- Mn₈Sb₃Si₃ (space group No. 42): r2SCAN, with faces that a learned potential relaxed and DFT didn't formation energy of a 5 nm nanoparticle from MLIP-relaxed slabs (no DFT relaxation) 0.007 eV/atom
- double perovskite MgO₆Pb₂Te (space group No. 148), (101̄1) face: r2SCAN+rVV10 γ_surf 1.10 J/m²
- Bi₂Co₂Fe₄Ga (space group No. 63): r²SCAN volume 16.6 A^3/atom
- Al₃₉Ti₁₉Zr₂ (space group No. 47), (010) face: r²SCAN γ_surf 1.90 J/m²
- LiMnO₂ (lithium manganese(III) oxide) (space group No. 14): r2SCAN+U volume 8.9 A^3/atom [experiment: LiMnO2 (Pmmn): volume 9.23 Å³/atom (diffraction)]
- Ge9Se2 (space group P-3m1): DD-r2SCANH with spin-orbit coupling DD-r2SCANH minimum direct gap minus fundamental gap 0.05 eV
- SbSi₅Ti₃ (space group No. 59): r²SCAN net spin moment 0.00 μB/atom
- NiSi₃ (space group No. 11): r2SCAN+rVV10 volume 13.9 A^3/atom
- tetragonal PbTiO3 (space group P4mm): HSE06 calculated direct gap Eg^dir 3.98 eV, calculated Eg^SOC 3.04 eV
- EuHg₇P₁₆ (space group No. 187): r2SCAN+rVV10 E_f -0.04 eV/atom
- BaHgTe₂ (space group No. 140), neutral mercury vacancy: r2SCAN+rVV10 change in net spin moment caused by a single vacancy 0.00 μB
- AlNb₃Sb₃Si₂ (space group No. 59): r2SCAN+rVV10 volumetric mass density 7.25 g/cm^3, decomposition energy ΔEd (compound minus competing phases) 30 meV/atom, cohesive energy per atom 5.13 eV/atom, DOS(EF) 0.27 per eV per atom
- Hf₇LiSi₇Te₇ (space group No. 15): r²SCAN E_f -0.80 eV/atom
- Li₁₀MgO₁₆P₄ (space group No. 6): HSE06 volume 10.1 A^3/atom
- Al₂GaZr (space group No. 139): r²SCAN shear modulus μ 87 GPa, tensile modulus 207 GPa
- trigonal Te (space group P3121): derived from HSE06, and from the study of doping limits (r2SCAN+rVV10, against HSE06's band edges) Fermi energy range ΔEF between the two doping limits 1.35 eV
- AsLaS (space group No. 62): r2SCAN+rVV10 decomposition energy ΔEd (compound minus competing phases) -100 meV/atom
- Zr24Ti8InPb18C16As (space group P3m1), (0001) surface, slab: large: BEEF-vdW, on RPBE's structures OH adsorption energy (BEEF-vdW) 0.69 eV
- LiPd₂ScTe₂ (space group No. 115), (110) face: RPBE RPBE adsorption energy of H 0.49 eV
- MgCo8CdB8 (space group P21/m): r²SCAN net spin moment 0.00 μB/atom
- PaS₄Sc (space group No. 12): HSE06 calculated E_gap 2.35 eV
- Ti2BO (space group Cmcm), compare: mixture: PBEsol against the same mixture relaxed again PBEsol energy relative to the mixture of competing phases 42 meV/atom
- CoOs₃Si₄ (space group No. 146): r²SCAN (remark: the magnetic order is undecided) max. atomic moment 1.04 μB, magnetic polarization J 0.11 T, magnitude of the spin polarization at the Fermi level 91 %, energy advantage of parallel spin alignment over the best alternative arrangement 4 meV per magnetic atom
- BSe₃W (space group No. 160): the study of doping limits (r2SCAN+rVV10, against HSE06's band edges) EF − EV at the p-type doping limit -2.22 eV, EC − EF at the n-type doping limit -0.56 eV